DFT results

Compound & Space group & System & Method & Remark & Highest-frequency Γ mode without LO–TO splitting [cm⁻¹] & expt. \\
\hline
HfNiSi$_2$ & P4/nmm & - & DFT-HSE06 & without LO-TO splitting & 383 & - \\
Ba$_2$LaTaO$_6$ & R-3 & +2.4% uniaxial strain along [1-100], other dimensions held & DFT-r2SCAN & without LO-TO splitting & 762 & - \\
SrCaCdAsSb & Cmc2$_1$ & +2% uniaxial strain along [100] & DFT-HSE06 & without LO-TO splitting & 215 & - \\
Lu$_2$AsBi & R-3m & - & DFT-PBEsol & without LO-TO splitting & 171 & - \\
Ag3ZrF7 & Cm & on the lattice of Ag3TiF7 & DFT-PBEsol & without LO-TO splitting & 553 & - \\
Au$_3$InBi$_2$ & I4/mmm & - & DFT-r2SCAN & without LO-TO splitting & 118 & - \\
Ba$_2$MgSeO$_6$ & Fm-3m & - & PET-OMat-S (machine-learned potential) & without LO-TO splitting & 629 & - \\
Al$_2$BSb$_3$ & I-4m2 & - & DFT (LDA) & without LO-TO splitting & 510 & - \\
VPd3 & Pm-3m & +2.4% biaxial strain in the (111) plane, other dimensions held & DFT-PBEsol & not the ground state; without LO-TO splitting & 205 & - \\
Hg$_2$Ag$_3$ & C2/m & - & DFT-PBEsol & without LO-TO splitting & 130 & - \\
YZnGa & P6$_3$mc & at 4 GPa & PET-OMAD-S (machine-learned potential) & without LO-TO splitting & 229 & - \\
HgZrPd & P4/nmm & - & DFT-PBEsol & without LO-TO splitting & 223 & - \\
Li2CaMgBr4Cl2 & P1 & +1% uniaxial strain along [010] & DFT-PBEsol & without LO-TO splitting & 293 & - \\
rock salt TlI & - & - & DFT-HSE06 & without LO-TO splitting & 43 & TlI (CsCl type, Pm-3m): zone-centre TO phonon 52 cm⁻¹ \\
BeZn$_2$STe$_2$ & P6$_3$mc & -3% biaxial strain in the (11-20) plane & DFT-HSE06 & without LO-TO splitting & 616 & - \\
antifluorite Mg$_2$Si & - & +1% biaxial strain in the (001) plane & DFT-r2SCAN & without LO-TO splitting & 278 & unstrained Mg2Si (Fm-3m): highest zone-centre phonon 266.9 cm⁻¹ (300 K, infrared-active TO mode) \\
HfV$_2$S$_4$Se$_2$ & P-3m1 & - & HSE06+D3(BJ) & without LO-TO splitting & 392 & - \\
CrP & I4$_1$md & on the lattice of VP & CHGNet 0.3.0 (machine-learned potential) & without LO-TO splitting & 201 & - \\
Mo$_2$RhNi & P4/mmm & - & DFT-r2SCAN & without LO-TO splitting & 218 & - \\
ordered Mg$_{0.5}$Zn$_{0.5}$O & P4/nmm & +3% uniaxial strain along [100] & DFT-PBEsol & without LO-TO splitting & 574 & - \\
Cu$_2$AlBSe$_4$ & I-4 & +3% uniaxial strain along [001] & PET-MAD-S 1.6 (machine-learned potential) & without LO-TO splitting & 520 & - \\
PbSiGe$_2$ & C2/m & +2% uniaxial strain along [010] & DFT-PBEsol & without LO-TO splitting & 363 & - \\
NaBO$_2$ & C2/c & - & HSE06+D3 & without LO-TO splitting & 1288 & - \\
C2H3AgClN & P21/m & - & HSE06+D3(BJ) & without LO-TO splitting & 3148 & - \\
ferroelectric LiTaO$_3$ & - & - & DFT-r2SCAN & without LO-TO splitting & 918 & - \\
Y2SnN2 & I4/mmm & - & MACE-MPA-0 (machine-learned potential) & doubtful: it relaxed to a cell whose proportions differ from the given one's by over 8%; without LO-TO splitting & 457 & - \\
SrAg$_2$Ga & R-3m & +0.8% uniaxial strain along [1-100] & DFT-r2SCAN & without LO-TO splitting & 167 & - \\
InAl$_3$PSb$_3$ & R3m & -1% uniaxial strain along [11-20] & DFT-PBEsol & without LO-TO splitting & 417 & - \\
AlS & P63/mmc & - & sX-LDA & without LO-TO splitting & 515 & - \\
ordered AlAs$_{0.5}$Sb$_{0.5}$ & Pmn2$_1$ & at 3 GPa & DFT-PBEsol & without LO-TO splitting & 372 & - \\
WO$_3$ & P-42$_1$m & +1.5% biaxial strain in the (001) plane & MACE-MPA-0 (machine-learned potential) & doubtful; without LO-TO splitting & 951 & - \\
InMnP & P4/nmm & on the lattice of MgMnP & DFT-PBEsol & without LO-TO splitting & 425 & - \\